Crystal & Space group & Case & Theory & Remark & Volume [Å³ per atom] & observed \\
\hline
monoclinic titanium monoxide & - & biaxial ε$_{∥}$ = -1%, (001) plane & GFN1-xTB (tight binding) & doubtful: it relaxed to a cell whose proportions differ from the given one's by over 8% & 10.7 & unstrained TiO (C2/m): volume = 10.80 Å³/atom (diffraction) \\
KBSi$_{2}$O$_{6}$ & P2$_{1}$2$_{1}$2$_{1}$ & uniaxial [001] strain of +1.5% & PBEsol & - & 12.4 & unstrained KBSi2O6 (P212121): volume = 12.23 Å³/atom (diffraction) \\
fcc Fe & Fm-3m & - & PBE & not the ground state & 10.5 & volume = 11.89 Å³/atom (diffraction) \\
cubic perovskite neodymium cobaltite & Pm$\bar{3}$m & - & PBE & not the ground state & 10.9 & volume = 10.72 Å³/atom (diffraction) \\
Ge5Si & Imm2 & - & PBEsol & - & 22.4 & - \\
gray As & R-3m & - & PBE+D3(BJ) & - & 20.9 & volume = 21.30 Å³/atom (4 K, diffraction) \\
Ti$_{4}$CN$_{3}$ & C2/m & - & PBE & - & 9.7 & - \\
WMo$_{3}$Se$_{2}$Te$_{6}$ & P3m1 & - & r2SCAN+rVV10 & - & 24.3 & - \\
HfTiN & Cmmm & - & PET-MAD-S 1.6 (machine-learned potential) & - & 13.8 & - \\
BiIn$_{3}$O$_{6}$ & R3 & biaxial ε$_{∥}$ = +2%, (0001) plane & PBEsol & - & 13.7 & - \\
fluorite-type PtSn$_{2}$ & - & - & rev-vdW-DF2 & - & 23.9 & volume = 22.25 Å³/atom (diffraction) \\
tungsten trioxide (WO$_{3}$) & P4/ncc & at p = 8 GPa & PBEsol & - & 12.4 & WO3 (P4/ncc) at ambient pressure: volume = 13.74 Å³/atom (diffraction) \\
PdPtTe$_{2}$ & Pmmm & uniaxial [001] strain of +3% & PET-OMat-S (machine-learned potential) & - & 27.2 & - \\
ferrous chloride (FeCl$_{2}$) & C2/m & - & rev-vdW-DF2 & not the ground state & 20.6 & FeCl2 (R-3m): volume = 21.91 Å³/atom (diffraction) \\
InNaO & P4/mmm & +0.75% biaxial strain in the (110) plane & PBEsol & - & 16.8 & - \\
Cr$_{3}$Fe$_{3}$Ge$_{2}$ & P$\bar{6}$m2 & - & PBE & - & 12.1 & - \\